PET-OMat-S (machine-learned potential) run on C54 TiGe2, +2% biaxial strain in the (100) plane, other dimensions held (remark: without LO-TO splitting) finished: highest optical phonon frequency at Γ = 264 1/cm
PET-OMAD-S (machine-learned potential) run on MgO (magnesium oxide) (R3m, No. 160), on the lattice of ZnO (remark: without LO-TO splitting) finished: highest optical phonon frequency at Γ = 645 1/cm [experiment: unstrained MgO (rocksalt, Fm-3m): highest zone-centre phonon 396 cm⁻¹ (single crystal, 300 K, infrared spectroscopic ellipsometry)]
PET-OMAD-S (machine-learned potential) run on L12 TiAl3, +0.5% uniaxial strain along [110] (remark: without LO-TO splitting) finished: highest optical phonon frequency at Γ = 337 1/cm
r2SCAN run on MgCd2HgS4 (magnesium cadmium mercury sulfide) (I-42m, No. 121) (remark: without LO-TO splitting) finished: highest optical phonon frequency at Γ = 345 1/cm
SevenNet-l3i5 (machine-learned potential) run on tetragonal KNbO3, +2% uniaxial strain along [001] (remark: without LO-TO splitting) finished: highest optical phonon frequency at Γ = 663 1/cm [experiment: unstrained KNbO3 (orthorhombic perovskite, Amm2): highest zone-centre phonon 602 cm⁻¹ (ceramic, 300 K, Raman scattering)]
r2SCAN run on AgCu2PS4 (Pmn21, No. 31), +1.6% biaxial strain in the (001) plane (remark: without LO-TO splitting) finished: highest optical phonon frequency at Γ = 492 1/cm
r2SCAN run on ZnSiN2 (I-42d, No. 122), +3% biaxial strain in the (110) plane (remark: without LO-TO splitting) finished: highest optical phonon frequency at Γ = 853 1/cm
WC run on Sr2InO4 (strontium indium oxide) (I4/mmm, No. 139) (remark: without LO-TO splitting) finished: highest optical phonon frequency at Γ = 686 1/cm
PBEsol run on Al2CO (I-42d, No. 122) (remark: without LO-TO splitting) finished: highest optical phonon frequency at Γ = 802 1/cm
PET-MAD-S 1.6 (machine-learned potential) run on Cd3Mg2S4Te (R3m) (remark: without LO-TO splitting) finished: highest optical phonon frequency at Γ = 380 1/cm
rigid-ion Morse (force field) run on reidite (ZrSiO4) (I41/a), +1.6% biaxial strain in the (001) plane (remark: without LO-TO splitting) finished: highest optical phonon frequency at Γ = 886 1/cm [experiment: unstrained ZrSiO4 (I41/a): highest zone-centre phonon 887 cm⁻¹ (298 K, Raman)]
r2SCAN run on Ru-Co-Ag compound RuCo2Ag (P3m1, No. 156), at 9 GPa (remark: without LO-TO splitting) finished: highest optical phonon frequency at Γ = 326 1/cm
LDA run on AlSCl (P3m1, No. 156), +1% uniaxial strain along [1-100] (remark: without LO-TO splitting) finished: highest optical phonon frequency at Γ = 576 1/cm
PBEsol run on MgH2CdO2Cl2 (P3m1, No. 156) (remark: without LO-TO splitting) finished: highest optical phonon frequency at Γ = 3579 1/cm
AM05 run on B2 TiAl (Pm-3m) (remark: without LO-TO splitting) finished: highest optical phonon frequency at Γ = 328 1/cm
LDA+SOC run on LaOBr (P4/nmm), at 0.5 GPa (remark: without LO-TO splitting) finished: highest optical phonon frequency at Γ = 453 1/cm
LDA run on CdP2 (P63/mmc) (remark: doubtful: it relaxed to a cell whose proportions differ from the given one's by over 8%; without LO-TO splitting) finished: highest optical phonon frequency at Γ = 507 1/cm [experiment: CdP2 (P43212): highest zone-centre phonon 465.7 cm⁻¹ (single crystal, infrared reflectance)]
LDA run on Cr2Sn (I4/mmm) (remark: without LO-TO splitting) finished: highest optical phonon frequency at Γ = 341 1/cm
PBEsol run on Sn2C3 (I-4m2) (remark: without LO-TO splitting) finished: highest optical phonon frequency at Γ = 768 1/cm
r2SCAN+rVV10 run on InBr2Cl (P1, No. 1) (remark: without LO-TO splitting) finished: highest optical phonon frequency at Γ = 258 1/cm
PBEsol run on MgV2O6 (C2/m), at 16 GPa (remark: without LO-TO splitting) finished: highest optical phonon frequency at Γ = 954 1/cm [experiment: MgV2O6 (C2/m) at ambient pressure: highest zone-centre phonon 925 cm⁻¹ (powder, Raman)]
PET-OMAD-S (machine-learned potential) run on full-Heusler Ba2AuSb (remark: without LO-TO splitting) finished: highest optical phonon frequency at Γ = 100 1/cm
PBEsol run on Ga3SbNAs3 (Pmm2, No. 25), on the lattice of Ga3AlNAs3 (remark: without LO-TO splitting) finished: highest optical phonon frequency at Γ = 447 1/cm
PBEsol run on CaIrRuGe2 (calcium iridium ruthenium germanide) (I-4m2, No. 119) (remark: without LO-TO splitting) finished: highest optical phonon frequency at Γ = 277 1/cm
SevenNet-0 (machine-learned potential) run on TiVC (R-3m) (remark: without LO-TO splitting) finished: highest optical phonon frequency at Γ = 549 1/cm
HSE06+D3(BJ) run on NbWS3Se (P3m1, No. 156) (remark: without LO-TO splitting) finished: highest optical phonon frequency at Γ = 445 1/cm
PBEsol run on Y2LuAlS6 (R3) (remark: without LO-TO splitting) finished: highest optical phonon frequency at Γ = 339 1/cm
rVV10 run on Hf2TiSe3Te3 (P3m1, No. 156), at 1 GPa (remark: without LO-TO splitting) finished: highest optical phonon frequency at Γ = 252 1/cm
r2SCAN run on CaSiF6 (Fm-3m, No. 225), on the lattice of CaTiF6 (remark: without LO-TO splitting) finished: highest optical phonon frequency at Γ = 651 1/cm
PBEsol run on Zr-Cu-Zn compound Zr3CuZn2 (P4/mmm, No. 123), on the lattice of Ti3CuZn2 (remark: without LO-TO splitting) finished: highest optical phonon frequency at Γ = 276 1/cm
PBEsol run on Y2CuAl (Fm-3m) (remark: without LO-TO splitting) finished: highest optical phonon frequency at Γ = 251 1/cm
r2SCAN run on CO2 (Pna21, No. 33) (remark: without LO-TO splitting) finished: highest optical phonon frequency at Γ = 1252 1/cm [experiment: CO2 (alpha-CO2 (cubic), Pa-3): highest zone-centre phonon 2344 cm⁻¹ (film, 65 K, infrared transmission spectroscopy)]